Computed values

| compound | symmetry | system | theory | remark | result | lab value |
|---|---|---|---|---|---|---|
| ordered Cd<sub>0.4</sub>Zn<sub>0.6</sub>S<sub>0.2</sub>Se<sub>0.8</sub> | C2 | neutral V<sub>Se</sub> (next to 1 Cd and 3 Zn), relative to the pure elements, supercell of 40 atoms | SG4 | doubtful: it includes the strain energy of another functional's geometry | defect formation enthalpy ΔH<sub>f</sub> 3.20 eV | - |
| BaCaZnIn(110) surface | F-43m | thickness t = 5.5 Å | PBEsol | - | vacuum work function 2.57 eV | - |
| BaPbSrCaTe<sub>4</sub> | P2/m | - | MACE-MPA-0 (machine-learned potential) | - | bulk elastic modulus 35 GPa | - |
| BaAgP(11-20) surface | P6<sub>3</sub>/mmc | thickness t = 6.6 Å | r2SCAN+SOC | - | electron affinity 3.24 eV | - |
| Ca<sub>2</sub>Au<sub>3</sub>InAl<sub>4</sub> | P-4m2 | neutral In<sub>i</sub>, simulation box of 30 atoms | HSE06 | - | DOS near E<sub>F</sub> (about ±0.4 eV) 0.312 states/eV per atom | - |
| Bi<sub>6</sub>MoO<sub>12</sub> | R-3 | Ge<sub>Bi</sub>, substitution level 1/18 | r2SCAN | - | substitutional energy -0.16 eV | - |
| ordered MgIn<sub>4.5</sub>Ga<sub>0.5</sub> | P4/mmm | neutral In<sub>i</sub>, simulation box of 24 atoms | r2SCAN | - | maximum atomic displacement in the host lattice 3.203 angstrom | - |
| FeSi-type ruthenium monosilicide | - | Ir<sub>Ru</sub>, substitution level 1/16 | r2SCAN | - | cell spin magnetic moment 0.996 μ_B; maximum local spin moment 0.130 μ_B | - |
| Li<sub>2</sub>AgBiCl<sub>6</sub> | R3 | neutral Li<sub>i</sub>, simulation box of 30 atoms | HSE06 | - | calculated width of the largest electronic gap close to E<sub>F</sub> 1.859 eV; calculated occupied-unoccupied gap 1.859 eV; cell spin magnetic moment 1 μ_B; maximum local spin moment 0.398 μ_B | - |
| CrPS<sub>3</sub>Te | - | free-standing 2D crystal | MGGAC | - | ionization potential 6.47 eV | - |
| In<sub>3</sub>Al<sub>3</sub>As<sub>5</sub>Sb | P3m1 | neutral V<sub>As</sub> (site 3 of 5), simulation box of 36 atoms | MS2 | doubtful: the moment doesn't fit the electron count, so bands are partly filled on this k-mesh | cell spin magnetic moment 0.875 μ_B; maximum local spin moment 0.099 μ_B | - |
| Pt<sub>4</sub>Ag<sub>5</sub>(110) surface | I4/mmm | thickness t = 12.0 Å | TM | - | vacuum work function 5.29 eV | - |
| HfZr<sub>2</sub>Ag(110) surface | P4/mmm | thickness t = 4.4 Å | PBEsol | - | vacuum work function 3.94 eV | - |
| BaNiF6 | R-3m | (11-20) surface, 7.3 Å film | HSE06 | - | calculated minimum direct band gap 4.253 eV | - |
| Cd5Se3Te2 | I-4m2 | (100) surface, 8.8 Å film | HSE06 | - | electron affinity 3.92 eV | - |
| TiFe<sub>3</sub>C | Pm-3m | - | PBEsol | - | DOS near E<sub>F</sub> (about ±0.4 eV) 0.650 states/eV per atom | - |
| Zr<sub>3</sub>AlN | Cmcm | Ti<sub>Zr</sub> (14-fold site), substitution level 1/18 | r2SCAN | - | DOS near E<sub>F</sub> (about ±0.4 eV) 0.566 states/eV per atom | - |
| Fe3Al2B2 | Cmmm | (110) surface, 8.5 Å film | PBEsol | - | DOS near E<sub>F</sub> (about ±0.2 eV) 0.693 states/eV per atom; spin polarization near E<sub>F</sub> -14.67 %; maximum local spin moment 2.154 μ_B | - |
| C14 TaCo<sub>2</sub> | - | As<sub>Co</sub> (site 2 of 2), substitution level 1/24 | HISS | - | DOS near E<sub>F</sub> (about ±0.4 eV) 0.354 states/eV per atom; spin polarization near E<sub>F</sub> 22.12 %; cell spin magnetic moment 51.3 μ_B; maximum local spin moment 2.228 μ_B | - |
| ordered InP<sub>0.4</sub>As<sub>0.6</sub>(100) surface | I-4m2 | thickness t = 4.2 Å | r2SCAN | - | ionization potential 5.35 eV | - |
| BaAu<sub>3</sub>Ge | P4/nmm | - | PET-MAD-S 1.6 (machine-learned potential) | - | modulus of rigidity (Hill average) 25.40 GPa; aggregate Young's modulus Y (VRH) 67.62 GPa; elastic modulus C<sub>11</sub> 82.56 GPa; elastic modulus C<sub>12</sub> 47.29 GPa; elastic modulus C<sub>13</sub> 62.24 GPa; elastic modulus C<sub>33</sub> 109.0 GPa | - |
| Mg<sub>5</sub>La<sub>6</sub>Ag(010) surface | Cmmm | thickness t = 16.5 Å | r2SCAN+SOC | doubtful: it includes the strain energy of another functional's geometry | surface formation energy 0.88 J/m^2 | - |
| VIrO<sub>5</sub> | C2/c | neutral v<sub>V</sub>, simulation box of 28 atoms | r2SCAN | - | average outward displacement of the defect's nearest neighbors -0.155 angstrom; maximum atomic displacement in the host lattice 0.756 angstrom | - |
| HfTe2 | P63mc | Sc substituting for Hf, 1 in 8 | rVV10 | - | substitutional energy -0.75 eV | - |
| CdBiSb(11-20) surface | P3m1 | thickness t = 12.8 Å | PBEsol | - | surface formation energy 0.47 J/m^2 | - |
| RhPd<sub>4</sub>Ni<sub>4</sub>(110) surface | I4/mmm | thickness t = 11.2 Å | r2SCAN+rVV10 | - | surface formation energy 2.10 J/m^2 | - |
| Y<sub>4</sub>OsBr<sub>4</sub> | C2/c | Co<sub>Os</sub>, substitution level 1/4 | r2SCAN | - | substitutional energy 1.41 eV | - |
| Mg<sub>2</sub>AgAuO<sub>4</sub> | Cmmm | - | r2SCAN | - | θ<sub>D</sub> from the mean sound velocity 410.3 K | - |
| Cr3Si-type Ti<sub>3</sub>Pt | - | - | r2SCAN | - | mean atomic volume 15.8 A^3/atom | volume = 15.91 Å³/atom (diffraction) |
| Mo<sub>4</sub>CoGaS<sub>8</sub> | F-43m | - | HSE06 | - | net spin moment 0.14 μB per atom | - |
| In<sub>5</sub>Se<sub>8</sub> | I-4m2 | neutral V<sub>Se</sub> (3-fold site), supercell size: 26 atoms, chemical potential limit: Se-rich | SevenNet-l3i5 (machine-learned potential) | doubtful: it relaxed to a cell whose proportions differ from the given one's by over 8% | defect formation enthalpy ΔH<sub>f</sub> 0.12 eV | - |
| YScAl<sub>2</sub>N<sub>4</sub> | P2/m | Sn<sub>Sc</sub>, substitution level 1/4 | SCAN | doubtful: it includes the strain energy of another functional's geometry | substitutional energy 6.06 eV | - |